Simulation summary

hexagonal Ge3N4 in P63/mmc
functional: r2SCAN
volume: 11.4 Å³ per atom

monoclinic Tl3PaSe4 in P2/c
functional: r2SCAN+rVV10
total magnetic moment per atom: 0.00 μB per atom

CePtAu in C2/m
functional: r2SCAN+rVV10
G-modulus: 28 GPa
tensile modulus: 78 GPa

rhombohedral Sr3Sc3(BO3)5 in R3
functional: DD-r2SCANH with spin-orbit coupling
DD-r²SCANH direct–fundamental gap difference E_g,dir − E_g: 0.07 eV

SiOCl2 in P-1
functional: diffusion Monte Carlo on cohesion (with LDA's fixed nodes)
DMC cohesive energy: 4.59 eV per atom

orthorhombic Li5Ti3O8 in F222, element: Ti
functional: PBEsol+U+V
average linear-response Hubbard U: 5.68 eV
average metal–ligand intersite Hubbard V from linear response: 1.10 eV
d character of the VBM (PBEsol+U+V): 73 %

monoclinic Na2HfSe3 in C2/m
functional: r2SCAN+D3
ρ: 5.53 g cm⁻³
decomposition energy (negative if stable): -136 meV per atom

antifluorite Li2Te
functional: G0W0 with spin-orbit coupling
calculated energy gap: 3.93 eV

orthorhombic CsAuO2 in Immm
functional: r2SCAN
total magnetic moment per atom: 0.00 μB per atom

MnVO4 in I41md
functional: r2SCAN+U
energy gain of the FM state over the most stable alternative spin configuration: 21 meV per magnetic atom

CsAgAlF6 in C2/c
functional: r2SCAN
volume: 15.6 Å³ per atom
measured: CsAgAlF6 (Pnma): volume 15.37 Å³/atom (diffraction)

TlCuMnTe2 in I-4m2
functional: HSE06
calculated smallest direct gap: 1.25 eV

GdRu2Ge2 in I4/mmm
functional: r2SCAN
volume: 17.8 Å³ per atom

monoclinic Cu2BI5 in C2
functional: HSE06+D3
formation energy: -0.12 eV per atom

HgB2O3F in P-3
functional: r2SCAN+rVV10
volume: 12.4 Å³ per atom

cubic K2NiXeO6 in Fm-3m
functional: r2SCAN+U
max. atomic moment: 1.73 μ_B
magnetization: 0.00 T
energy gain of the FM state over the most stable alternative spin configuration: -34 meV per magnetic atom

cubic Lu4Ir7Ge6 in Im-3m
functional: r2SCAN
total magnetic moment per atom: 0.00 μB per atom

orthorhombic Na5VO4(SO4) in Pmn21
functional: DD-r2SCANH
DD-r²SCANH direct–fundamental gap difference E_g,dir − E_g: 0.03 eV

hexagonal Y2RuZn3 in P63/mmc
functional: r2SCAN
total magnetic moment per atom: 0.00 μB per atom

rhombohedral Rb2Co2O5 in R32
functional: r2SCAN
max. atomic moment: 2.64 μ_B
magnetization: 0.00 T
energy gain of the FM state over the most stable alternative spin configuration: -578.5 meV per magnetic atom

wurtzite CdS in P63mc
functional: r2SCAN+rVV10
bulk modulus: 63 GPa
measured: bulk modulus 61.5 GPa

tetragonal Ba3Hg2Cd6Zn4 in I4/mmm
functional: r2SCAN
ρ: 7.45 g cm⁻³
decomposition energy (negative if stable): 36 meV per atom
cohesive energy E_c: 1.60 eV per atom
D(E_F): 0.66 per eV per atom

orthorhombic Mn2Fe4AlS8 in Amm2
functional: r2SCAN
remark: the magnetic order is undecided
total magnetic moment per atom: 0.60 μB per atom

monoclinic TlInF2 in C2/c
functional: r2SCAN+rVV10
total magnetic moment per atom: 0.00 μB per atom

orthorhombic Zr2V2MnAl in Cmcm
functional: r2SCAN
ρ: 5.89 g cm⁻³
decomposition energy (negative if stable): 45 meV per atom
cohesive energy E_c: 4.82 eV per atom
D(E_F): 0.88 per eV per atom

cubic BiMn6O8(PO4) in F-43m
functional: r2SCAN
volume: 11.3 Å³ per atom

cubic NaCaAl4 in F-43m
functional: r2SCAN
volume: 20.8 Å³ per atom

tetragonal Mn2VF6 in P42/mnm
functional: PBE
max. atomic moment: 4.17 μ_B
magnetization: 0.00 T
energy gain of the FM state over the most stable alternative spin configuration: -42 meV per magnetic atom

α-FeF3, transition: Néel
functional: r2SCAN linear response, Monte Carlo
Néel temperature from linear-response theory: 490 K
measured: Néel temperature 364.8 K (by magnetic susceptibility, on a powder)

florenskyite (TiFeP)
functional: PBEsol
formation energy: -1.19 eV per atom

Zn2SeS in P-4m2
functional: r2SCAN+rVV10
formation energy: -0.89 eV per atom

cubic MgNi2Ga in Fm-3m
functional: r2SCAN
ρ: 7.01 g cm⁻³
decomposition energy (negative if stable): 10 meV per atom
cohesive energy E_c: 3.77 eV per atom
D(E_F): 0.56 per eV per atom